DFT results

[MACE-MPA-0 (machine-learned potential)] AlCoRhTi (space group #99): volume = 13.4 Å3/atom
[PET-OMAD-S (machine-learned potential)] GeSc2SeTeS2 (space group #44): volume = 22.7 Å3/atom
[r²SCAN] ferroelectric lithium niobate: volume = 10.6 Å3/atom; vs expt.: volume = 10.55 Å³/atom (diffraction)
[SevenNet-l3i5 (machine-learned potential)] Mn3CdZn2Te6 (space group #149) (remark: not the ground state): volume = 24.9 Å3/atom
[r²SCAN] NbTa2N3 (space group #174): volume = 11.4 Å3/atom
[rev-vdW-DF2] orthorhombic germanium monosulfide (space group #62): volume = 20.9 Å3/atom; vs expt.: volume = 20.48 Å³/atom (diffraction)
[PBEsol] AuCoTi2Ge2 (space group #31): volume = 14.7 Å3/atom
[rev-vdW-DF2] ReWS4 (space group #12): volume = 17.7 Å3/atom
[PET-OMat-S (machine-learned potential)] Y2MgC2 (space group #187): volume = 18.5 Å3/atom
[PBEsol] chalcopyrite CuInS2 (space group I-42d): volume = 20.8 Å3/atom; vs expt.: volume = 21.22 Å³/atom (diffraction)
[r²SCAN] ordered HgTe0.5S0.5 (space group #115): volume = 30.6 Å3/atom
[PBE] ordered Ge0.5Si0.5O2 (space group #18): volume = 8.7 Å3/atom
[PBE] InAl3Sr2S8 (space group #6): volume = 24.8 Å3/atom
[MACE-MPA-0 (machine-learned potential)] WMoN (space group Imma): volume = 12.2 Å3/atom
[PET-MAD-S 1.6 (machine-learned potential)] In2H2Cl3F (space group #69): volume = 21.9 Å3/atom
[PBE] Ni6PtPdCo6Fe2 (space group #107): volume = 11.7 Å3/atom